Formula, Space group, Case, Method, Remark, Result, experimental value
SrCoSb2S5, I4/mcm, -, DFT (r2SCAN), -, magnetic moment per atom 0.00 μB/atom, -
Bi2GaSnTe6, P21/m, -, r²SCAN+rVV10, -, atomic volume 33.3 Å³/atom, -
Ag6O(SeO3)2, "R-3m, No. 166", -, hybrid DFT (HSE06), -, atomic volume 16.3 Å³/atom, -
perovskite calcium stannate (001) surface, -, -, DFT (r2SCAN), -, E_surf 1.44 J m-2, -
TaFeAl2, "P1, No. 1", -, DFT (r2SCAN), -, maximum on-site magnetic moment 2.64 μB; magnitude of the spin polarisation P at the Fermi energy 6 %; min(E_non-FM) − EFM -26 meV per magnetic atom, -
HfTa2C2, "R-3m, No. 166", -, DFT (r2SCAN), -, magnetic moment per atom 0.00 μB/atom, -
Mg4BAsSe4, "Pca2_1, No. 29", NM calculation, r²SCAN+rVV10, -, atomic volume 19.6 Å³/atom, -
CoSiTe4, P2/c, -, r²SCAN+rVV10, -, mass density 6.78 g cm⁻³; decomposition energy (negative if stable) 84 meV per atom; atomization energy per atom 3.39 eV/atom; density of states at the Fermi level 0.52 per eV per atom, -
ThCr2Si2-type BaCo2As2, I4/mmm, "double counting: fixed, bands: r2scan, kelvin: 600", "r²SCAN+DMFT at 600 K with a fixed double counting, paramagnetic", -, band gap of the paramagnetic state from DMFT 0.0 eV, "BaCo2As2 (I4/mmm): band gap = 0 eV (a metal, no gap)"
Sc2Au3P4, "P-1, No. 2", -, r²SCAN+rVV10, -, atomic volume 20.0 Å³/atom, -
HfCo3 (01-15) surface, "R-3m, No. 166", -, DFT (r2SCAN), -, E_surf 2.46 J m-2, -
alpha-V4As3, -, -, DFT (r2SCAN), -, elastic shear modulus 81 GPa; Young modulus 191 GPa, -
Li2AgO2, Immm, -, DFT (r2SCAN), -, calculated Eg^dir 1.04 eV, -
tellurium dioxide, "P2_1/c, No. 14", -, hybrid DFT (HSE06), -, calculated Eg^dir 4.08 eV, "TeO2 (alpha-TeO2 (paratellurite), P41212): smallest direct gap = 3.79 eV (powder, diffuse reflectance spectroscopy)"
ordered Mg0.5Zn0.5Se, "P3m1, No. 156", -, hybrid DFT (HSE06), -, atomic volume 22.7 Å³/atom, -
KNaW2O6 (101) surface, "P4/mmm, No. 123", -, DFT (r2SCAN), -, work function Φ 3.08 eV, -
ScIn5S4, "P3m1, No. 156", -, r²SCAN+rVV10, -, mass density 4.96 g cm⁻³; decomposition energy (negative if stable) 113 meV per atom; atomization energy per atom 3.77 eV/atom; density of states at the Fermi level 0.25 per eV per atom, -
HfZr2O6, "P2_1/c, No. 14", -, DFT (r2SCAN), -, ΔEf -3.76 eV/atom, -
dimolybdenum nitride, "Fd-3m, No. 227", "double counting: following, bands: r2scan, kelvin: 600", "r²SCAN+DMFT at 600 K, paramagnetic", -, "band gap of the paramagnetic state from DMFT 0.0 eV; DMFT mass enhancement 1.10; coefficient of the T-linear electronic heat capacity per formula unit in DMFT 4.3 mJ/(mol K²); max. long-lived local moment mz (DMFT, PM phase) 0.09 μB; largest equal-time local moment along one axis in DMFT 1.72 μB", "Mo2N (phase not stated): band gap = 0 eV (a metal, no gap)"
GaTi4N3, "P6_3/mmc, No. 194", -, DFT (r2SCAN), -, calculated VBM–CBM gap 0.00 eV, -
sulfuryl fluoride, "Fmm2, No. 42", -, the RPA on formation and cohesion (on r²SCAN's orbitals), -, compound formation energy from RPA total energies -1.54 eV/atom; E_coh (RPA) 3.36 eV/atom, -
Mn5Al2Si3, "P4mm, No. 99", -, DFT (r2SCAN), -, ΔEf -0.26 eV/atom, -
B-phase vanadium dioxide (100) surface, -, -, DFT (r2SCAN), -, work function Φ 5.22 eV, VO2 (P21/c): work function = 4.81 eV
arsenic trifluoride, "Ama2, No. 40", -, r²SCAN+rVV10, -, magnetic moment per atom 0.00 μB/atom, -
LaYGa2O6, "C2/c, No. 15", -, r²SCAN+rVV10, -, atomic volume 13.8 Å³/atom, -
Mg3MoN4, P2/c, -, DD-RSH-CAM with spin-orbit coupling, -, calculated VBM–CBM gap 2.04 eV, -
CoGaNbO6, "Pc, No. 7", -, r²SCAN+U, the magnetic order is undecided, magnetic moment per atom 0.11 μB/atom, -
KLaSi, "Cmcm, No. 63", -, DFT (r2SCAN), the magnetic order is undecided, magnetic moment per atom 0.05 μB/atom, -
CoTiMoS6, "R-3m, No. 166", -, r²SCAN+rVV10, -, ΔEf -0.94 eV/atom, -
SrCuC, P-1, -, DFT (r2SCAN), -, ΔEf -0.05 eV/atom, -
BiInTe, P-3m1, -, optB86b-vdW, -, mass density 6.65 g cm⁻³; decomposition energy (negative if stable) 228 meV per atom; density of states at the Fermi level 0.22 per eV per atom, -
Mn2BeSi3 (110) surface, "P4mm, No. 99", NM calculation, DFT (r2SCAN), -, work function Φ 4.44 eV, -